Computed values

Task: estimate the SOGGA result for Pb4Zn2Se3Te3 (C2/m, No. 12) (under 4.5 GPa).
Answer: volume 25.0 Å³/atom

Task: estimate the AM05 result for Ca2Ni3 (P-3m1, No. 164).
Answer: volume 21.8 Å³/atom

Q: What does PBEsol give for delafossite AgScO2 (R-3m)?
A: The volume is 13.5 Å³/atom.

Q: What does r2SCAN give for RbK4AgAs2 (R-3m, No. 166)?
A: The volume is 32.9 Å³/atom.

Task: estimate the r2SCAN result for Mo4V (I4/m).
Answer: volume 15.2 Å³/atom

Q: What does r2SCAN+SOC give for CsInCuSe2 (Cmme, No. 67)?
A: The volume is 31.1 Å³/atom.

Task: estimate the PBEsol result for InGa4Al2N7 (R3m).
Answer: volume 11.7 Å³/atom

Q: What does PET-OMat-S (machine-learned potential) give for scheelite SrWO4 (I41/a)?
A: The volume is 15.3 Å³/atom.

Q: What does rev-vdW-DF2 give for CuV2Se6 (C2/m, No. 12)?
A: The volume is 20.0 Å³/atom.

Task: estimate the SevenNet-0 (machine-learned potential) result for InGa2Al2P5 (C2221, No. 20).
Answer: volume 21.8 Å³/atom

Task: estimate the HSE06+D3 result for N3Cl (Cmc21) (at 4 GPa).
Answer: volume 14.4 Å³/atom

Q: What does PBEsol give for TiTa4Fe5 (P4/mmm) (+1.2% biaxial strain in the (001) plane)?
A: The volume is 13.8 Å³/atom.

Task: estimate the MACE-MPA-0 (machine-learned potential) result for NdAlSi2 (P-3m1) (+0.8% biaxial strain in the (0001) plane).
Answer: volume 20.9 Å³/atom

Task: estimate the r2SCAN+D3(BJ)-ATM result for C8H8O2Te2 (P-1, No. 2) (biaxially strained by -1% in the (001) plane).
Answer: volume 11.5 Å³/atom

Task: estimate the r2SCAN+rVV10 result for W3Sn (Pm-3n, No. 223).
Answer: volume 16.5 Å³/atom

Q: What does MACE-MPA-0 (machine-learned potential) give for Ba2GeO2S2 (P21/m)?
A: The volume is 23.5 Å³/atom.

Q: What does PET-MAD-S 1.6+D3(BJ) (machine-learned potential) give for Ga7P2As3Sb2 (Cm) (at 2 GPa)?
A: The volume is 22.6 Å³/atom.

Task: estimate the PET-OMat-S (machine-learned potential) result for WCrCo (Imma).
Answer: volume 12.5 Å³/atom

Task: estimate the PBEsol result for CoPt6In (P4/mmm, No. 123) (biaxially strained by +1% in the (001) plane) (remark: not the ground state).
Answer: volume 15.1 Å³/atom

Q: What does PET-OMat-S (machine-learned potential) give for Ta2Ir3Co3 (P-6m2)?
A: The volume is 13.8 Å³/atom.

Task: estimate the HISS result for Y2RePt3Si4 (P-4m2, No. 115) (biaxially strained by +4.5% in the (001) plane).
Answer: volume 17.7 Å³/atom

Task: estimate the r2SCAN result for BaEr2MnO5 (Immm, No. 71).
Answer: volume 14.0 Å³/atom

As measured, Cs2CeCl6 (P-3m1) has a volume of 32.48 Å³/atom (diffraction).
Q: What does r2SCAN give for Cs2CeCl6 (Fm-3m, No. 225)?
A: The volume is 34.1 Å³/atom.

Q: What does PBEsol+D3(BJ) give for MgZnSe2 (P-6m2) (+3% uniaxial strain along [0001])?
A: The volume is 22.7 Å³/atom.

Q: What does PBEsol give for TiNi3Ge2 (P63/mmc, No. 194) (-1.6% uniaxial strain parallel to [0001])?
A: The volume is 12.3 Å³/atom.

Q: What does rigid-ion Morse (force field) give for Sr2SnTiO6 (P4/mmm)?
A: The volume is 12.8 Å³/atom.

Task: estimate the PBEsol result for SrMn2N3 (Cmcm).
Answer: volume 13.5 Å³/atom

Task: estimate the LDA result for PuFe2 (P63/mmc, No. 194) (remark: doubtful: the cells may be in different spin or electronic states, so their differences needn't come from the stated change).
Answer: volume 12.4 Å³/atom

Q: What does EAM (force field) give for Ti5Al3 (I4/mcm, No. 140)?
A: The volume is 18.1 Å³/atom.

Task: estimate the r2SCAN result for Ag2CuInS4 (C2).
Answer: volume 21.9 Å³/atom

Task: estimate the rev-vdW-DF2 result for RhO2 (R-3m, No. 166).
Answer: volume 11.7 Å³/atom

Q: What does PBEsol give for FeB-type ZrGe (biaxially strained by -0.75% in the (001) plane)?
A: The volume is 18.1 Å³/atom.